SevenNet-0+D3(BJ) (machine-learned potential) gives Sr$_2$ZrTiO$_6$ [#38] a ΔH$_f$ of -3.27 eV/atom.

PW91 gives MgPbZn$_3$S$_5$ [#160] (in the unit cell of MgCdZn$_3$S$_5$) a calculated smallest direct gap of 1.581 eV.

GGA-PBEsol gives BaSrHf2O6 [P4/mmm] (+1.6% biaxial strain in the (001) plane) a calculated smallest direct gap of 3.644 eV.

GGA-PBE gives LaSi$_2$NbO$_8$ [#119] a V/N of 12.1 Å³/atom.

GGA-PBE predicts that Cd$_2$SnGeO$_6$ [#146] has a ΔH$_f$ of -1.35 eV/atom.

r²SCAN gives HfZr$_3$Si$_4$Se$_4$ [#107] a V/N of 19.0 Å³/atom.

DFT-LDA gives Zn2AsBr [R3m] (uniaxial strain ∥ [11-20]: +1.5%) a lowest zone-center optical phonon frequency (negative if imaginary) of 39.41 1/cm.

GGA-PBEsol gives CsLaTi$_2$Te$_6$ [#187] a density of 6.378 g/cm³, a nearest-neighbor distance averaged over all atoms of 2.926 Å, a length of lattice vector a of 7.476 Å, a cell length c of 6.096 Å and an average of the 2 shortest interatomic distances from the Te site of 2.747 Å.

GGA-PBEsol predicts that Y2ScGaN4 [Cm] (remark: doubtful) has a one-third of the trace of the high-frequency dielectric tensor of 9.600 and a static refractive index n(0) averaged over directions of 3.098.

r2SCAN+SOC predicts that SiGe [#12] has a calculated smallest direct gap of 1.096 eV.

r²SCAN gives Na$_4$FeF$_7$ [#216] a net spin moment of 0.42 μ_B/atom.

MACE-MPA-0 (machine-learned potential) predicts that GeZr$_2$NbO$_8$ [#115] has a V/N of 11.3 Å³/atom.

PBE+D3(BJ) gives In$_4$Se$_3$S [#156] (remark: without LO-TO splitting) a highest Γ-point phonon frequency of 260 1/cm.

r²SCAN gives Sc2GaN3 [Immm] (+3.6% uniaxial strain along [100], other dimensions held) a calculated smallest direct gap of 2.154 eV.

GGA-PBE predicts that SnGeC$_{14}$ [#115] ((001) in-plane biaxial strain of -0.5%) has an energy difference ΔE with respect to the unstrained lattice of 0.821 meV atom⁻¹ and an average in-plane stress (σ$_{xx}$ + σ$_{yy}$)/2 (tensile > 0) of -3.343 GPa.

DFT-LDA predicts that MnSe [#194] (in the unit cell of MnTe) has a net spin moment of 0.00 μ_B/atom.

When MgZn2O3 (alloy, P63mc) is measured, the band gap is 3.99 eV (film, optical transmission). PBE+D3(BJ) predicts that MgZn2O3 [P3m1] (+1.5% biaxial strain in the (0001) plane, other dimensions held) has a calculated smallest direct gap of 1.225 eV.

GGA-PBE predicts that Nb$_2$O$_5$ [#55] (+1.5% biaxial (010) strain at constant perpendicular cell length) has a nearest-neighbor distance averaged over all atoms of 1.857 Å, a minimum first-shell coordination distance d$_{min}$ of Nb of 1.800 Å and a maximum first-shell bond length around niobium of 2.103 Å.

MACE-MPA-0 (machine-learned potential) predicts that EuCaMn$_4$P$_4$ [#10] ((001) in-plane biaxial strain of -0.8%) has a V/N of 16.9 Å³/atom.

GGA-PBEsol gives CaHfCd$_6$ [#123] (under uniaxial strain of -1.6% in the [100] direction) a V/N of 21.5 Å³/atom.

RPBE gives HfZrNi$_2$Si$_4$ [#6] ((001) in-plane biaxial strain of +3%) a DOS within ~0.2 eV of E$_F$ of 0.340 states/eV per atom.

SevenNet-l3i5 (machine-learned potential) gives MgCd$_2$ZnO$_4$ [#156] a lowest zone-center optical phonon frequency (negative if imaginary) of 41.17 1/cm.

WC gives omega-Ti a DOS within ~0.2 eV of E$_F$ of 0.993 states/eV per atom and a Fermi-surface average of v$_F$ of 2.221 10⁵ m/s.

GGA-PBE predicts that PbAlAsSe [#123] (in the unit cell of SnAlAsSe) has a calculated energy band gap of 0.00 eV.

MACE-MPA-0 (machine-learned potential) gives MnRu3 [Pmmm] a lowest zone-center optical phonon frequency (negative if imaginary) of 104.8 1/cm.

GGA-PBE gives Pd$_4$Al$_3$Ge [#146] a V/N of 15.0 Å³/atom.

GGA-PBEsol gives Pb$_2$ZrGeN$_4$ [#8] (at a pressure of 20 GPa) a V/N of 13.7 Å³/atom.

GGA-PBE gives CsYZn$_8$ [#12] a length of lattice vector a of 12.75 Å, a b of 4.397 Å, a cell length c of 9.367 Å, a density of 4.893 g/cm³, a nearest-neighbor distance averaged over all atoms of 2.763 Å and a β (conventional cell) of 105.6 deg.

r²SCAN predicts that InGaAl2Sb4 [Cm, no. 8] has a calculated smallest direct gap of 0.805 eV.

GGA-PBE predicts that a sheet of PtSSe (remark: doubtful) has an E$_{vac}$ − E$_{VBM}$ of 6.31 eV.

GGA-PBE predicts that ScHg3C [Pm-3m] has a DOS within ~0.2 eV of E$_F$ of 0.591 states/eV per atom.

vdW-DF predicts that HfTaC2 [P2/m] has a DOS within ~0.4 eV of E$_F$ of 0.263 states/eV per atom.